Calculated properties

1. CrB-type vanadium monoboride, -0.8% strain applied along the [010] axis: r²SCAN lattice constant a 3.035 Å, lattice constant b 7.941 Å, lattice constant c 2.959 Å, density 5.751 g/cm³, mean distance to the nearest neighbour 2.005 Å, shortest distance from V to its first shell of neighbours 2.223 Å [measured: VB (Cmcm): a = 3.059, b = 8.046, c = 2.971 Å (polycrystal, X-ray diffraction, on the paper's own axes); unstrained VB (Cmcm): density = 5.6 g/cm³ (specific gravity)]
2. HfAl2 (Cmmm, #65): MN15-L density of states within about 0.2 eV of the Fermi level 0.288 states/eV per atom
3. Ir2PdGa3 (P4/mmm), +1.5% shear strain between [100] and [001]: r²SCAN (remark: without LO-TO splitting) top optical phonon 246 cm⁻¹
4. Rb2LaBiTe3S (Pm, #6): GGA-PBEsol volume 36.3 Å³ per atom
5. Na4Be4AsP3 (Imm2): GGA-PBEsol longitudinal speed of sound in a polycrystal 6.620 km/s, transverse speed of sound in a polycrystal 4.068 km/s, elastic Debye temperature 517.0 K
6. YScSe2 (P4/mmm, #123): HISS+SOC density of states within about 0.2 eV of the Fermi level 0.468 states/eV per atom, mean Fermi velocity 7.885 10⁵ m/s
7. Cu2Si (Fm-3m, #225): HISS (remark: without LO-TO splitting) top optical phonon 320 cm⁻¹
8. FrCs2I3Cl6 (C2/m): r²SCAN (remark: doubtful) hole mass (harmonic mean over directions) 1.524 m_e
9. ZrSn2S3Se3 (P3m1, #156), +1% (0001) biaxial strain: PET-OMat-S+D3(BJ) (machine-learned potential) (remark: without LO-TO splitting) top optical phonon 315 cm⁻¹
10. Ti3Fe2Zn (P4/mmm, #123), at p = 7.5 GPa: r²SCAN volume 13.0 Å³ per atom
11. PSF3 (Pmn21): DD-PBE0 calculated band gap 8.82 eV
12. RhZn2Al6 (P-62m, #189): MACE-MPA-0 (machine-learned potential) elastic constant C44 27.53 GPa, Poisson's ratio (Hill average) 0.344, longitudinal speed of sound in a polycrystal 5.195 km/s, transverse speed of sound in a polycrystal 2.530 km/s, elastic Debye temperature 339.2 K
13. CaIn4Sb2 (R-3m, #166): r²SCAN density 6.295 g/cm³, mean distance to the nearest neighbour 3.088 Å, lattice constant a 5.450 Å, lattice constant c 22.86 Å, mean distance from the In site to its first shell of neighbours 3.438 Å
14. Sn2AlNbO6 (Pmm2, #25): MACE-MPA-0 (machine-learned potential) lowest optical phonon at the zone centre (negative if imaginary) -100.7 cm⁻¹
15. K2CdSnBr6 (R3, #146): PET-MAD-S 1.6 (machine-learned potential) energy of formation -1.47 eV per atom
16. Zn2GaAl2 (I4/mmm, #139): HISS density of states within about 0.2 eV of the Fermi level 0.261 states/eV per atom